According to r²SCAN+rVV10, RbCu2Br3 in Cmcm has a cell volume per atom of 27.1 Å3/atom.

According to DFT-r2SCAN, Ba2Cu2O3 in C2/m has a cell volume per atom of 21.1 Å3/atom.

When Pb2Cu(OH)4Cl2 (P4mm) is measured, the volume is 14.63 Å³/atom (diffraction). According to r²SCAN+rVV10, Pb2Cu(OH)4Cl2 in P4mm has a cell volume per atom of 14.3 Å3/atom.

At the DFT-r2SCAN level, RbScCr2O8 in C2/m shows a cell volume per atom of 17.1 Å3/atom.

At the r²SCAN+rVV10 level, Ge2Te2Se in Cmc21 shows a cell volume per atom of 26.1 Å3/atom.

According to DFT-r2SCAN, TiSnO4 in Cm has a cell volume per atom of 11.3 Å3/atom.

As measured, AgFeV2O7 (P-1) has a volume of 12.93 Å³/atom (293 K, diffraction). According to r²SCAN+U, AgFeV2O7 in P-1 has a cell volume per atom of 12.9 Å3/atom.

According to DFT-r2SCAN, TlZr2(PO4)3 in R-3c has a cell volume per atom of 14.9 Å3/atom.

As measured, YbF3 (Pnma) has a volume of 11.68 Å³/atom (diffraction). According to DFT-r2SCAN, orthorhombic ytterbium trifluoride has a cell volume per atom of 11.8 Å3/atom.

Experiment gives NaInSe2 (R-3m) a volume of 23.79 Å³/atom (diffraction). At the DFT-r2SCAN level, NaInSe2 in R-3m shows a cell volume per atom of 24.1 Å3/atom.

When PbF4 (I4/mmm) is measured, the volume is 14.48 Å³/atom (diffraction). According to r²SCAN+rVV10, lead tetrafluoride in I4/mmm has a cell volume per atom of 14.1 Å3/atom.

At the DFT-r2SCAN level, Ru2Al3 in I4/mmm shows a cell volume per atom of 13.5 Å3/atom.